{"compound": "Heusler Ru2MnGa", "space_group": "Fm-3m", "method": "revPBE+D3", "a [Å]": 5.913, "expt.": "a = 5.992 Å (L21, 298 K)"}
{"compound": "alpha-tin monosulfide", "method": "optB88-vdW", "cell volume per atom [Å³/atom]": 25.4, "expt.": "volume = 24.31 Å³/atom (diffraction)"}
{"compound": "B1 lithium chloride", "method": "vdW-DF3-opt2", "formation energy [eV per atom]": -2.02, "expt.": "formation enthalpy = -408.8 kJ/mol (cubic, 298 K)"}
{"compound": "beta-GaS", "space_group": "P63/mmc", "method": "vdW-DF2", "G_iso [GPa]": 14.3, "Young's modulus of a randomly oriented polycrystal [GPa]": 36.6, "Poisson coefficient ν in the isotropic approximation": 0.281, "C11 [GPa]": 88.4, "C12 [GPa]": 21.4, "C13 [GPa]": 8.1, "expt.": "C11 = 122 GPa (Brillouin scattering by Polian et al.), C12 = 33 GPa, C13 = 15 GPa (β, single crystal, Brillouin scattering)"}
{"compound": "YAG (YAG)", "space_group": "Ia-3d", "method": "r2SCAN+rVV10", "C33 [GPa]": 342, "C44 [GPa]": 115, "C66 [GPa]": 115, "expt.": "C44 = 115 GPa (ultrasonic velocities)"}
{"compound": "AlB2-type vanadium diboride", "space_group": "P6/mmm", "method": "r2SCAN+rVV10", "compression modulus [GPa]": 300, "expt.": "bulk modulus = 322 GPa"}
{"compound": "1T-zirconium disulfide", "method": "revPBE+D3", "ε(0)": 36.0, "expt.": "static permittivity = 34.5 (CdI2 type, in the basal plane, 298 K, infrared reflectance)"}
{"compound": "Cs₂SnP₂Se₆", "space_group": "P2₁/c", "method": "HSE06+D3", "a [Å]": 9.937, "lattice constant b [Å]": 12.513, "c-axis lattice parameter [Å]": 11.132, "β [deg]": 94.64}
{"compound": "rock-salt rubidium bromide", "system": "geometry from r2SCAN plus rVV10 nonlocal correlation", "method": "TASK", "computed energy band gap [eV]": 7.68, "expt.": "band gap = 7.2 eV"}
{"compound": "α-quartz-type GaAsO4", "space_group": "P3121", "method": "optB88-vdW", "cell volume per atom [Å³/atom]": 13.8, "expt.": "volume = 13.63 Å³/atom (293 K, diffraction)"}
{"compound": "Ca2CuO3", "space_group": "Immm", "method": "RPBE", "C33 [GPa]": 217, "C44 [GPa]": 94.8, "C66 [GPa]": 27.1}
{"compound": "TlPbI3", "space_group": "Cmcm", "method": "DFT-r2SCAN", "cohesive energy E_coh [eV per atom]": 2.50}
{"compound": "rock-salt NaF", "space_group": "Fm-3m", "method": "r2SCANh", "optical permittivity ε_opt": 1.79, "expt.": "electronic permittivity = 1.74"}
{"compound": "B2 ZrCo", "space_group": "Pm-3m", "method": "optB86b-vdW", "spin moment per Zr atom [Bohr magnetons]": 0.04, "spin moment per Co atom [Bohr magnetons]": 0.85}
{"compound": "Fe2As", "space_group": "P4/nmm", "method": "PBE+U", "cell volume per atom [Å³/atom]": 15.5, "expt.": "volume = 13.10 Å³/atom (diffraction)"}
{"compound": "holmium orthovanadate", "space_group": "I4₁/amd", "method": "rev-vdW-DF2", "a [Å]": 7.113, "c-axis lattice parameter [Å]": 6.267, "expt.": "a = 7.123, c = 6.289 Å (zircon, powder XRD)"}
{"compound": "B1 cerium monosulfide", "method": "DFT-r2SCAN", "cell volume per atom [Å³/atom]": 24.4, "expt.": "volume = 24.11 Å³/atom (diffraction)"}
{"compound": "dolerophanite (copper oxysulfate)", "method": "DFT-r2SCAN", "computed minimum direct band gap [eV]": 1.12}
{"compound": "dicobalt boride", "space_group": "I4/mcm", "method": "DFT-r2SCAN", "spin moment per Co atom [Bohr magnetons]": 1.44, "expt.": "ordered moment = 0.764 μB (for Co, saturation magnetization)"}
{"compound": "CsCl-type IrAl", "method": "PET-MAD (a learned potential that was trained on r2SCAN), at its own relaxed structure and not DFT's", "formation energy [eV per atom]": -1.04, "expt.": "formation enthalpy = -185.5 kJ/mol (powder, direct synthesis calorimetry)"}
{"compound": "cubanite (CuFe₂S₃)", "method": "vdW-DF2", "computed energy band gap [eV]": 0.36}
{"compound": "zirconium silicate", "space_group": "I4₁/amd", "system": "using the r²SCAN-relaxed structure", "method": "HISS", "computed energy band gap [eV]": 7.43, "expt.": "band gap = 6.5 eV (body-centred tetragonal, approximate)"}
{"compound": "YCrO4", "space_group": "I41/amd", "method": "DFT-HSE06", "spin moment per Cr atom [Bohr magnetons]": 0.77}
{"compound": "D019 yttrium trialuminide", "space_group": "P6₃/mmc", "method": "vdW-DF-cx", "a [Å]": 6.274, "c-axis lattice parameter [Å]": 4.560, "expt.": "a = 6.276, c = 4.582 Å"}
{"compound": "magnetite (iron(II,III) oxide)", "space_group": "Fd-3m", "method": "RPBE", "remark": "without LO-TO splitting", "top zone-centre optical mode [cm⁻¹]": 581, "expt.": "highest zone-centre phonon = 664.9 cm⁻¹ (inverse spinel, A1g Raman mode, Raman spectroscopy)"}
{"compound": "YAg₂", "space_group": "I4/mmm", "method": "rVV10", "formation energy [eV per atom]": -0.35, "expt.": "formation enthalpy = -79.8 kJ/mol (high-temperature direct synthesis calorimetry)"}
{"compound": "Ni2Si", "space_group": "Pnma", "method": "vdW-DF3-opt2", "formation energy [eV per atom]": -0.55, "expt.": "formation enthalpy = -132 kJ/mol, or -0.455 eV/atom (anti-PbCl2 type, low-temperature form, 298 K)"}
{"compound": "B2 TiOs", "space_group": "Pm-3m", "method": "vdW-DF2", "cell volume per atom [Å³/atom]": 15.7, "expt.": "volume = 14.47 Å³/atom (diffraction)"}
{"compound": "1T-iron(II) iodide", "system": "at the r2SCAN+U+rVV10 geometry", "method": "TASK", "computed energy band gap [eV]": 0.77}
{"compound": "orthorhombic dimolybdenum carbide", "method": "r2SCAN-L", "cell volume per atom [Å³/atom]": 12.5}
{"compound": "Eu2ZnGe2OS6", "space_group": "P-421m", "method": "AM05", "a [Å]": 9.305, "c-axis lattice parameter [Å]": 6.071, "expt.": "a = 9.397, c = 6.159 Å (powder XRD)"}
{"compound": "LiF", "space_group": "Fm-3m", "method": "DFT-PBE", "formation energy [eV per atom]": -2.95, "expt.": "formation enthalpy = -616 kJ/mol (298 K)"}